A neutral missing lanthanum atom (v<sub>La</sub>) in La<sub>2</sub>AgCu<sub>3</sub>As<sub>4</sub> in P-4m2 (30-atom simulation cell, with respect to the elemental phases) was studied in r²SCAN+D3(BJ)-ATM (remark: doubtful: it includes the strain energy of another functional's geometry), where its energy of formation equals 4.1 eV. Within optB88-vdW, neutral platinum on the aluminum site (Pt<sub>Al</sub>) in PtAl<sub>4</sub>Si in P4/mmm (24-atom simulation cell, with respect to the elemental phases) (remark: doubtful: it includes the strain energy of another functional's geometry) is found to have an energy of formation of -0.4 eV. Within r2SCAN, the (010) facet of ZnBi<sub>2</sub>F<sub>8</sub> in C2/m (3.7 Å thick film) is found to have a valence band maximum below the vacuum level of 7.8 eV. Within PET-OMAD-S (machine-learned potential), the (10-10) facet of Y<sub>3</sub>RuIn<sub>3</sub>Ge<sub>2</sub> in P-62m (12.5 Å thick film) is found to have an E<sub>surf</sub> of 1.1 J/m2. Within HSE06, a neutral missing sulfur atom (v<sub>S</sub>) (site 1 of 2) in Ge<sub>7</sub>S<sub>2</sub>SeTe<sub>4</sub> in Cm (42 atoms per supercell) is found to have a computed E<sub>LUMO</sub> − E<sub>HOMO</sub> of 0.146 eV. Within HSE06, a neutral Zr vacancy (next to 2 Y and 10 Zr) in YZr11 in P6/mmm (36-atom cell, Zr-rich) (remark: doubtful: it includes the strain energy of another functional's geometry) is found to have an energy of formation of 2.5 eV. Ga5N2PAs2 in R3m was studied in r2SCAN, where its cell parameter a equals 3.662 Å and its unit-cell parameter c equals 45.05 Å. Within MACE-MPA-0 (machine-learned potential), a gallium substitutional on zinc (Ga<sub>Zn</sub>) in CoPtZn<sub>2</sub> in Fm-3m (on 1 of 16 sublattice sites) is found to have a substitution energy E<sub>sub</sub> of -0.5 eV. the (010) Au1 Cl2 K1 surface in C2/m (14.8 Å thin film) was studied in HSE06, where its valence band maximum below the vacuum level equals 6.9 eV. Within HSE06, a neutral boron interstitial defect (B<sub>i</sub>) in Zr<sub>2</sub>Co<sub>2</sub>Al in Immm (30-atom simulation cell, with respect to the elemental phases) (remark: doubtful: it includes the strain energy of another functional's geometry) is found to have an energy of formation of -0.4 eV. Within r²SCAN+rVV10, Pb<sub>7</sub>SSe<sub>4</sub>Te<sub>2</sub> in I4mm is found to have a computed largest energy gap near the Fermi level of 0.428 eV and a computed E<sub>LUMO</sub> − E<sub>HOMO</sub> of 0.428 eV. Within r2SCAN, the (100) facet of LaOsGe<sub>3</sub> in I4mm (4.4 Å thick film) is found to have a density of states N(E) averaged over approximately E<sub>F</sub> ± 0.2 eV of 0.498 states/eV per atom. As measured, ZnSnO3 (R-3) has an optical gap of 3.7 eV (at an unstated temperature, by optical absorption). ilmenite-type zinc tin trioxide was studied in WC, where its computed largest energy gap near the Fermi level equals 1.219 eV and its computed E<sub>LUMO</sub> − E<sub>HOMO</sub> equals 1.219 eV. Within LDA, the (001) facet of rock-salt neptunium monoarsenide (8.6 Å thick film) is found to have a net magnetization of 1.9 μB per atom. Within PBEsol, a neutral Ga-on-Ti antisite in Ga2Ti2O7 in P21/c (44-atom cell) is found to have an average outward displacement of the defect's nearest neighbors of 0.025 Å and a max. displacement of host atoms of 0.132 Å. CsRbCu<sub>2</sub>F<sub>6</sub> in I422 was studied in HSE06, where its atomic volume equals 16 Å^3/atom.